First-principles data

| Crystal | Space group | System | Method | Remark | Result | experiment |
|---|---|---|---|---|---|---|
| Hg2 Mg2 S1 Te3 | R3m | - | DFT-HSE06 | - | calculated smallest direct gap 0.188 eV | - |
| Hg2 S1 Te3 Zn2 | Pm | - | SOGGA | without LO-TO splitting | highest zone-center phonon 246 cm⁻¹ | - |
| Ag5 Fe4 | I4/mmm | - | MACE-MPA-0 (machine-learned potential) | - | elastic constant C44 56.20 GPa; Poisson's ratio (Hill average) 0.356; longitudinal speed of sound in a polycrystal 3.829 km/s; transverse speed of sound in a polycrystal 1.812 km/s; elastic Debye temperature 242.8 K | - |
| Ga2 O1 Ti6 | Fm-3m | - | DFT-r2SCAN | - | lattice constant a 8.102 Å; density 5.528 g/cm³; mean distance to the nearest neighbour 2.275 Å | - |
| Ba1 Mg3 | Pmmm | - | DFT-r2SCAN | - | formation energy 0.02 eV per atom | - |
| Mg1 O3 Zn2 | I-4m2 | at 10 GPa | M06-SX | - | calculated band gap 3.69 eV | Mg1 O3 Zn2 (alloy, P63mc): band gap 3.99 eV (film, optical transmission) |
| Br1 Cl1 Cu1 | P2_1/m | lattice fixed to that of AgBrCl | HSE06+D3(BJ) | - | magnetic moment 0.33 μB per atom | - |
| Mg2 O4 Si1 | Imma | - | DFT-r2SCAN | - | volume 9.6 Å³ per atom | Mg2 O4 Si1 (Pnma): volume 10.37 Å³/atom (295 K, diffraction) |
| Ba1 Ge1 Sb1 | P-6m2 | lattice fixed to that of BaGeAs | DFT-PBEsol | - | density of states within about 0.2 eV of the Fermi level 0.521 states/eV per atom; Drude plasma energy (mean over directions) 5.186 eV; Drude plasma energy (in the basal plane) 5.685 eV; Drude plasma energy (along c) 4.005 eV; resistivity times mean free path, ρλ (mean over directions) 14.27 10⁻¹⁶ Ω m²; resistivity times mean free path, ρλ (in the basal plane) 12.60 10⁻¹⁶ Ω m² | - |
| C2 N1 V3 | Immm | - | MACE-MPA-0 (machine-learned potential) | - | formation energy -0.66 eV per atom | - |
| 2H-YCuO2 | P63/mmc | +1% biaxial strain in the (0001) plane | QSGW | - | calculated smallest direct gap 5.277 eV | - |
| Ge2 La1 Pt1 Sn1 | I4mm | - | rev-vdW-DF2 | - | lowest optical phonon at the zone centre (negative if imaginary) 47.88 cm⁻¹ | - |
| Pt3 Ti2 | I4/mmm | - | DFT-r2SCAN | - | density of states within about 0.2 eV of the Fermi level 0.879 states/eV per atom; shear modulus (Hill average) 75.57 GPa; Young's modulus (Hill average) 203.0 GPa; elastic constant C11 305.3 GPa; elastic constant C12 150.3 GPa; elastic constant C13 171.8 GPa | - |
| Ga1 Ge1 K1 S3 Se1 | P1 | - | DFT-HSE06 | - | calculated band gap 3.63 eV | - |
| Bi3 Sr2 | C2/m | - | MACE-MPA-0 (machine-learned potential) | - | highest zone-centre vibration of the computed cell 112.3 cm⁻¹ | - |
| 3R β-CuCNS | - | - | DFT-HSE06 | - | calculated band gap 3.53 eV | band gap 3.6 eV (beta, hexagonal (rhombohedral), powder, UV-visible absorption) |